Ni₂Co₄WMo in Cmmm (+1.2% biaxial strain in the (010) plane) was studied in HSE12+SOC, where its calculated band gap equals 0.0 eV. Within HSE06+D3, β-GaSe in P63/mmc (+2% uniaxial strain along [11-20]) is found to have a calculated band gap of 1.7 eV. Experimentally, unstrained GaSe (P63/mmc) has a band gap of 2.0 eV. RuCeSbO in P4/nmm was studied in HSE06, where its calculated band gap equals 0.0 eV. Within mBEEF, YLiO₂ in P4/nmm is found to have a calculated band gap of 2.3 eV. Within HSE06, SnCo₂Sc in P4/mmm (P4/mmm order with 33% unlike pairs) is found to have a calculated band gap of 0.0 eV. CdZnMg₄O₆ in C2 was studied in PBEsol, where its calculated band gap equals 1.9 eV. C₂₀H₂₀F₆O₄PS₁₂ in P-1 was studied in LDA, where its calculated band gap equals 0.0 eV. Ga₂CuTe₄ in Aem2 was studied in HISS, where its calculated band gap equals 0.0 eV. Within PBEsol, Ti3Cu2NiGa2Al in Amm2 is found to have a calculated band gap of 0.0 eV. Within PBEsol, SmNaO2 in R-3m (on the lattice of SmCuO2) is found to have a calculated band gap of 0.0 eV. Within PBEsol, Bi₂AcLi₂Hg in P-3m1 is found to have a calculated band gap of 0.0 eV. Within HSE06, CuAgK₂Te₂ in P-6m2 is found to have a calculated band gap of 1.3 eV. Within HSE06, CmCl₃ in P6₃/m (+3.6% shear strain between [11-20] and [1-100]) is found to have a calculated band gap of 5.4 eV. Within PBEsol+DMFT, FeRu₂Hf₃ in P4/mmm (at 12 GPa) is found to have a calculated band gap of 0.0 eV. Within HSE06, PbGe7 in P-4m2 is found to have a calculated band gap of 0.0 eV. Within PBEsol, Co₆TiGe₆ in P6/mmm (-1% uniaxial strain along [11-20]) is found to have a calculated band gap of 0.0 eV. zinc antimonate in C2 (on the lattice of ZnV2O6) was studied in HSE06 (remark: doubtful: the cells may differ in a second way, such as a distortion that only some of them made, so their differences needn't come from the stated change), where its calculated band gap equals 1.9 eV. Measurements on unstrained ZnSb2O6 (P42/mnm) find a band gap of 3.35 eV (powder, UV-vis diffuse reflectance). CV2 in P-3m1 (+1% biaxial strain in the (11-20) plane) was studied in v2-sregTM, where its calculated band gap equals 0.0 eV. Measurements on unstrained VC0.5 (alloy, orthorhombic, Pbcn) find a band gap of 0 eV (a metal, no gap). TiSiGe in Fdd2 (+3% uniaxial strain along [100], other dimensions held) was studied in optB88-vdW, where its calculated band gap equals 0.0 eV. Within LDA, CaSr₂B₂Se₆ in C2/m (on the lattice of Ba2CaB2Se6) is found to have a calculated band gap of 1.4 eV. TiGeSeTe3 in Cmc21 was studied in r2SCAN+D3(BJ), where its calculated band gap equals 0.4 eV. Within PBEsol, InAlPSb in P-4m2 (on the lattice of GaAlPSb) is found to have a calculated band gap of 0.2 eV. tin dibromide in Pnma (+3% uniaxial strain along [001]) was studied in HSE06, where its calculated band gap equals 3.1 eV. As measured, unstrained SnBr2 (Pnma) has a band gap of 3.4 eV. MoWY₂Si₂C in Cm (+2% uniaxial strain along [001]) was studied in PBEsol, where its calculated band gap equals 0.0 eV. Within HSE06, InLa₅Se₄ in I4/m is found to have a calculated band gap of 0.0 eV. In₃Al₉N₂ in P-3m1 (on the lattice of Sc9In3N2) was studied in HISS, where its calculated band gap equals 0.0 eV. AlGa₆N₂As₅ in Cm was studied in r²SCAN, where its calculated band gap equals 0.5 eV. Within r²SCAN, CrMnSb2O8 in Cmmm (remark: doubtful: the gap is so narrow that the bands may be crossed or inverted) is found to have a calculated band gap of 0.0 eV. Within LDA, BaYCo2O5 in P4/mmm (no spin) is found to have a calculated band gap of 0.0 eV. Within optPBE-vdW, CdK₂SiTe₄ in Fmm2 (+2.25% biaxial strain in the (010) plane, other dimensions held) is found to have a calculated band gap of 0.7 eV. MnLa₂CdO₆ in R-3 was studied in HSE06, where its calculated band gap equals 3.5 eV. SnCe in Pm-3m was studied in WC, where its calculated band gap equals 0.0 eV.